At the r2SCAN meta-GGA level, LiRu₇N (#38) shows a volume per atom of 12.5 Å3/atom.

At the GGA-PBEsol level, Y₃BiMgSe₃ (#221) shows a volume per atom of 25.1 Å3/atom.

At the HSE06 hybrid DFT level, Ca₄ZnAl₂Si₃Te₂ (#194) shows a volume per atom of 24.7 Å3/atom.

In the lab, SiC (R3m) shows a volume of 10.36 Å³/atom (diffraction). At the r2SCAN meta-GGA level, SiC (#55) shows a volume per atom of 10.5 Å3/atom.

According to r2SCAN meta-GGA, AcHO (#166) has a volume per atom of 17.7 Å3/atom.

Experiment gives HfO2 (Fm-3m) a volume of 11.15 Å³/atom (diffraction). At the r2SCAN meta-GGA level, cubic HfO₂ shows a volume per atom of 10.8 Å3/atom.

At the r2SCAN meta-GGA level, ScBC (P63/mmc) shows a volume per atom of 8.9 Å3/atom.

At the r²SCAN+U level, Ir2MoO6 (P42/mnm) shows a volume per atom of 10.9 Å3/atom.

Experimentally, NbO (Pm-3m) has a volume of 12.44 Å³/atom (diffraction). At the r2SCAN meta-GGA level, NbO (#221) shows a volume per atom of 12.5 Å3/atom.

According to r2SCAN meta-GGA, Sr₃V₃Mo₄S₁₄F₃ (#6) (NM calculation) has a volume per atom of 19.5 Å3/atom.

At the r2SCAN meta-GGA level, K4AgPO4 (P21/m) shows a volume per atom of 20.3 Å3/atom.

As measured, ScSe (Fm-3m) has a volume of 20.09 Å³/atom (diffraction). According to r2SCAN meta-GGA, ScSe (#187) has a volume per atom of 20.7 Å3/atom.

At the GGA-PBEsol level, Zr₂CN (#194) shows a volume per atom of 12.3 Å3/atom.

According to rev-vdW-DF2, GeN2S2O8F6 (C2/m) has a volume per atom of 13.9 Å3/atom.

According to r²SCAN+U, delta-Mn₂GeO₄ has a volume per atom of 10.3 Å3/atom.

According to r2SCAN meta-GGA, LiYB₄ (#65) has a volume per atom of 10.2 Å3/atom.

According to r2SCAN meta-GGA, La₄In₂O₉ (#14) has a volume per atom of 17.6 Å3/atom.

At the r2SCAN meta-GGA level, Sr8LaHf3V6O27 (P-31m) shows a volume per atom of 12.2 Å3/atom.

According to r²SCAN+rVV10, B₃N₃H₂ (#11) has a volume per atom of 8.6 Å3/atom.

In experiments on La2Ti2O7 (P21), the volume is 12.65 Å³/atom (diffraction). According to r²SCAN+U, layered perovskite La₂Ti₂O₇ (#4) has a volume per atom of 12.8 Å3/atom.

According to GGA-PBEsol, Zn3BeB6O13 (R3m) has a volume per atom of 8.6 Å3/atom.

At the r²SCAN+rVV10 level, GeTeO₄ (#11) shows a volume per atom of 14.2 Å3/atom.

At the r2SCAN meta-GGA level, TmSiO (#186) shows a volume per atom of 16.4 Å3/atom.

When Mo2B (I4/mcm) is measured, the volume is 12.15 Å³/atom (diffraction). According to r2SCAN meta-GGA, Mo₂B (#87) has a volume per atom of 12.2 Å3/atom.

At the r²SCANh level, Lu₃Ga₂Al₃O₁₂ garnet shows a volume per atom of 10.8 Å3/atom.

At the r²SCAN+rVV10 level, PH₄Br (#129) shows a volume per atom of 12.7 Å3/atom.

At the r²SCAN+rVV10 level, Cs₃In₂BiAs₂ (#64) shows a volume per atom of 38.5 Å3/atom.

According to r²SCAN+rVV10, CsNaSn₂Sb₂ (#166) has a volume per atom of 35.8 Å3/atom.

According to r2SCAN meta-GGA, CoSi₃ (#204) has a volume per atom of 16.1 Å3/atom.

At the r²SCAN+rVV10 level, CsSnH₃ (#160) shows a volume per atom of 21.6 Å3/atom.

According to r2SCAN meta-GGA, ZrTi3O8 (P-4m2) (no spin) has a volume per atom of 12.1 Å3/atom.

At the r²SCAN+U level, CsTaW₆SbO₂₄(NO₂) (#1) shows a volume per atom of 15.3 Å3/atom.